First-principles data

DFT-r2SCAN run on VInO4-V, -1.5% biaxial strain in the (100) plane finished: lowest Γ-point phonon frequency excluding acoustic modes (imaginary reported as negative) = 79.02 cm⁻¹, average electronic part of the relative permittivity = 6.110, polarization-averaged long-wavelength refractive index = 2.472
r2SCAN0 run on BeCN2 (I-42d), at 12 GPa finished: theoretical E_gap = 6.57 eV
DFT-r2SCAN run on orthorhombic In2B2AsSb3 (Pmm2) finished: crystal density = 5.858 g cm⁻³, average nearest-neighbor distance ⟨d_NN⟩ = 2.421 angstrom, unit-cell parameter a = 4.007 angstrom, length of lattice vector b = 4.020 angstrom, unit-cell parameter c = 12.17 angstrom, average nearest-neighbor distance at the 4-coordinate B site = 2.341 angstrom
DFT-PBEsol run on trigonal niobium tungsten titanium oxide (NbWTiO9) (P3m1) (remark: doubtful: the cell isn't fully relaxed) finished: DOS within ~0.4 eV of E_F = 0.634 states/eV per atom, spin polarization ratio near the Fermi energy = -4.01 %, maximum local spin moment = 0.232 μB
DFT-PBEsol run on Zr3In (Pm-3n) finished: bulk modulus B = 106 GPa
DFT-r2SCAN run on cubic TiRuIrGa intermetallic (F-43m) finished: Hill-averaged shear modulus G_H = 133.3 GPa, polycrystalline Young's modulus (Hill) = 339.2 GPa, C11 = 419.4 GPa, C12 = 163.4 GPa, C44 = 136.9 GPa, Poisson's ratio (Voigt–Reuss–Hill average) = 0.273
GFN1-xTB (tight binding) run on orthorhombic B5N3PAs (Imm2), +0.75% shear strain between [001] and [100] finished: strain energy E_s = 0.340 meV atom⁻¹, shear stress component = 1.732 GPa
LC-ωPBE+SOC run on bixbyite Ga2O3 finished: volume per atom = 9.8 Å3/atom; vs experiment: Ga2O3 (C2/m): volume 10.44 Å³/atom (273 K, diffraction)